compound & space group & system & method & remark & result & experiment \\
\hline
Zr3Ti3CuSe2 & P-62m & - & DFT (PBEsol) & - & density of states within about 0.2 eV of the Fermi level 0.552 states/eV per atom; shear modulus (Hill average) 75.81 GPa; Young's modulus (Hill average) 193.0 GPa; elastic constant C11 236.9 GPa; elastic constant C12 89.17 GPa; elastic constant C13 102.2 GPa & - \\
gamma-Si3N4 & Fd-3m & (111) plane strained biaxially by +2% & sX-LDA & - & volume 8.2 Å³/atom & unstrained Si3N4 (P63/m): volume 10.39 Å³/atom (150 K, diffraction) \\
CSi3 & P-6m2 & (0001) plane strained biaxially by +2.25% & MEAM (force field) & without LO-TO splitting & highest zone-center phonon frequency 829 cm-1 & - \\
Pb2SeTe & P4/nmm & +2.4% (001) biaxial strain, out-of-plane dimension fixed & SOGGA & - & lowest optical phonon at the zone centre (negative if imaginary) -44.72 cm⁻¹ & - \\
Hf2TaWC4 & I4/mmm & - & r2SCAN meta-GGA & - & density 13.92 g/cm³; mean distance to the nearest neighbour 2.241 Å; lattice constant a 4.516 Å; lattice constant c 9.003 Å; mean distance from the W site to its 6 nearest neighbours 2.265 Å & - \\
Cd3AsBr2Cl & Pm & - & DFT (PBEsol) & - & bulk modulus 16 GPa & - \\
BaZn3In & I4mm & - & PBEsol+SOC & - & calculated band gap 0.00 eV & - \\
Sr2AuAs & Fm-3m & - & WC & - & volume 26.5 Å³/atom & - \\
β-cristobalite SiO2 & I-42d & - & PET-MAD-S 1.6+D3(BJ) (machine-learned potential) & - & mean lattice thermal conductivity at 300 K 12.54 W/(m K); lattice thermal conductivity across the c axis at 300 K 13.05 W/(m K); lattice thermal conductivity along the c axis at 300 K 11.51 W/(m K); mean lattice thermal conductivity at 300 K with a single isotope of each element 12.56 W/(m K) & SiO2 (P3121): thermal conductivity 10.4 W/(m K) (single crystal, along c, 300 K, TPRC recommended value from compiled measurements); SiO2 (amorphous, fused silica): thermal conductivity 1.4 W/(m K) (bulk); SiO2 (quartz, P3121): thermal conductivity 7.25 W/(m K) (in the basal plane, 273 K) \\
Al4N2PSb & Pm & ε_[001] = +1.5%, uniaxial & DFT-LDA & - & density of states within about 0.2 eV of the Fermi level 0.124 states/eV per atom; energy relative to the unstrained cell 1.497 meV/atom; uniaxial stress, positive in tension 1.880 GPa & - \\
Ba3Bi4O9 & R32 & - & GW (G₀W₀@r²SCAN) & - & calculated smallest direct gap 2.495 eV & - \\
Na3LiCu4S4 & C2/m & - & r²SCAN+D3(BJ) & - & volume 16.4 Å³/atom & - \\